{"compound": "Hf2ZrSe4Te2", "space_group": "#12", "method": "r2SCAN", "DOS within ~0.2 eV of EF [states/eV per atom]": 0.091}
{"compound": "In3AuP4", "space_group": "#47", "system": "lattice parameters set to In3GaP4 values", "method": "PBEsol", "calculated band-gap energy [eV]": 0.00}
{"compound": "Zn3SiTe", "space_group": "#47", "method": "PBE", "remark": "doubtful: it includes the strain energy of another functional's geometry", "ΔHf [eV per atom]": 0.20}
{"compound": "Ba3SrO2I4", "space_group": "#8", "system": "uniaxial [010] strain of -3.6%", "method": "HSE06@PBE", "calculated band-gap energy [eV]": 4.46}
{"compound": "Y3AlO6", "space_group": "#146", "system": "-1.6% (0001) biaxial strain", "method": "r2SCAN", "calculated band-gap energy [eV]": 5.55}
{"compound": "Cd2ZnS2Se", "space_group": "#156", "method": "GW (G₀W₀@PBE)", "calculated minimum direct energy gap [eV]": 1.734}
{"compound": "RuWNiAl", "space_group": "F-43m", "system": "on the lattice of RuCoNiAl", "method": "PBEsol", "mean nearest-neighbour (NN) spacing [Å]": 2.487, "avg. NN distance at the W site (8 neighbors) [Å]": 2.487}
{"compound": "CaPd2P2", "space_group": "I4/mmm", "system": "+3% biaxial strain in the (001) plane", "method": "r2SCAN", "volume per atom [Å³ per atom]": 17.3}
{"compound": "Hf2TiO6", "space_group": "#71", "system": "lattice parameters set to Hf2ZrO6 values", "method": "PBEsol", "remark": "without LO-TO splitting", "highest optical phonon frequency at Γ [cm-1]": 630}
{"compound": "PbNdZnTaO6", "space_group": "#216", "method": "MACE-MPA-0 (machine-learned potential)", "volume per atom [Å³ per atom]": 13.2}
{"compound": "TaO2F", "space_group": "#123", "system": "uniaxial [110] strain of +1.5%", "method": "GW (G₀W₀@PBE)", "calculated minimum direct energy gap [eV]": 3.813, "observed": "unstrained TaO2F (perovskite-type with empty A site, Pm-3m): band gap = 4.1 eV (powder, diffuse reflectance)"}
{"compound": "tetragonal perovskite PbTiO3", "system": "under uniaxial strain of +3% in the [100] direction, other dimensions fixed", "method": "PBE", "mean nearest-neighbour (NN) spacing [Å]": 1.994, "minimum distance from O to its nearest neighbors [Å]": 1.731, "longest O bond length in the first coordination shell [Å]": 2.040}
{"compound": "Bi2SSeTe", "system": "two-dimensional crystal, biaxial in-plane strain ε = -0.75%", "method": "PET-OMat-S (machine-learned potential)", "ΔE vs. the undeformed cell [meV per atom]": 0.750, "average in-plane stress (tensile positive) [N/m]": -0.518}
{"compound": "VReS4", "system": "sheet, +1% biaxial strain in its plane", "method": "r2SCAN", "valence band maximum below the vacuum level [eV]": 5.74}
{"compound": "Cs2Pb2Br3Cl3", "space_group": "#166", "system": "+2% (0001) biaxial strain", "method": "HSE06@PBE", "calculated minimum direct energy gap [eV]": 2.194, "observed": "unstrained CsPbBr1.5Cl1.5 (alloy, Pnma): band gap = 2.72 eV"}
{"compound": "GaSe", "space_group": "#216", "method": "RPBE+D3", "ΔHf [eV per atom]": -0.25, "observed": "GaSe (P-6m2): formation enthalpy = -159 kJ/mol (298 K)"}